DFT results

| Compound | Symmetry | Functional | Volume [Å³ per atom] | lab value |
|---|---|---|---|---|
| Ag₃InF₆ | P2₁/c | r2SCAN | 14.8 | - |
| defect chalcopyrite mercury thiogallate | I-4 | r²SCAN+rVV10 | 22.4 | volume 22.21 Å³/atom (diffraction) |
| zinc fluoride | P3₁21 | r2SCAN | 13.4 | ZnF2 (P42/mnm): volume 11.56 Å³/atom (diffraction) |
| WOSe2 | Cmme | r²SCAN+rVV10 | 22.6 | - |
| TlCl | Pm-3m | r²SCAN+rVV10 | 27.3 | volume 29.68 Å³/atom (diffraction) |
| zinc blende aluminum antimonide | - | r²SCAN+rVV10 | 29.2 | volume 28.86 Å³/atom (diffraction) |
| KLaBe₄N₄ | P4/nbm | r2SCAN | 12.6 | - |
| Co₄Zn₅Ge₃ | P4mm | PBEsol | 13.5 | - |
| rock-salt InSe | Fm-3m | PBE | 26.0 | - |
| Pd₂PtSn₃ | P6₃/mmc | r2SCAN | 20.2 | - |
| zirconium pentatelluride | Cmcm | PBE | 37.3 | - |
| LaTeI | P21/c | r2SCAN | 40.5 | - |
| yttrium oxyfluoride | P4₂22 | r2SCAN | 13.2 | YOF (R-3m): volume 13.10 Å³/atom (diffraction) |
| α-BaZn2As2 | Pnma | r²SCAN+rVV10 | 22.8 | volume 23.19 Å³/atom (diffraction) |
| ordered PdAs₁.₅P₀.₅ | R-3 | r2SCAN | 17.6 | - |
| TlBi | Pm-3m | r2SCAN | 30.8 | - |